First-principles data

hexagonal ordered PtNiGe0.5Si0.5 (P-6m2) was studied in PBE, where its volume equals 13.3 Å³ per atom.
trigonal In2AlAs3 (P3m1) was studied in PET-OMAD-S (machine-learned potential), where its volume equals 26.4 Å³ per atom.
Within LDA, L10 MnPd (P4/mmm) is found to have a magnetic moment of 0.00 μB per atom.
Within GFN1-xTB (tight binding), 4H-Ge (-1.5% biaxial strain in the (10-10) plane) (remark: without LO-TO splitting) is found to have a highest zone-center phonon of 238 cm⁻¹. As measured, Ge (Fd-3m) has a highest zone-centre phonon of 300 cm⁻¹ (at room temperature, by Raman spectroscopy, on intrinsic Ge).